DFT results

crystal; symmetry; case; functional; theoretical electronic band gap [eV]; measured
Nb2Co; I4/mcm; (101) surface plane, 5.7 Å thin film; HSE06 hybrid DFT; 0.00; -
Mo12NiPtGa2; Fm-3; -; BEEF-vdW; 0.00; -
RbScTe2; R-3m; (11-20) surface, 4.3 Å film; r2SCAN+D3(BJ)-ATM; 2.14; -
BaLa8Ir4; C2/m; (110) surface plane, 4.1 Å thin film; vdW-DF2; 0.00; -
FeSi-type RuGe; -; -; HSE06 hybrid DFT; 0.61; band gap 0.15 eV (B20 cubic, ceramic, electrical resistivity)
TiNb; P4/mmm; (110) surface plane, 9.7 Å thin film; HSE12; 0.00; -
Mn2Ni4Zn3; C2/m; (100) surface plane, 11.2 Å thin film; HSEsol; 0.00; -
YScAl2N4; R3m; -; r2SCAN+SOC; 0.68; -
Na4InBr5; I4/m; (100) surface plane, 14.4 Å thin film; DFT (PBEsol); 2.13; -
MgPt2Al; I4/mmm; (100) surface plane, 6.1 Å thin film; HSE03+SOC; 0.00; -
Cs2KIrF6; Fm-3m; -; HISS; 5.94; -
ZrRhAg2; I4/mmm; (100) surface plane, 5.7 Å thin film; HSE06 hybrid DFT; 0.00; -
B5PAs2Sb2; Imm2; (010) surface plane, 6.9 Å thin film; HSE06 hybrid DFT; 0.81; -
Hf2ZnSi; -; thin film exposing the (010) face, thickness t ≈ 9 Å (ordered-cell indices), Cd substitution at the outermost Zn sites; HSE06 hybrid DFT; 0.00; -
Cu3AsTe4; Pmn21; (010) surface plane, 14.3 Å thin film; HISS; 0.00; -
Nb2Mn3Al; P63/mmc; -; rev-vdW-DF2; 0.00; -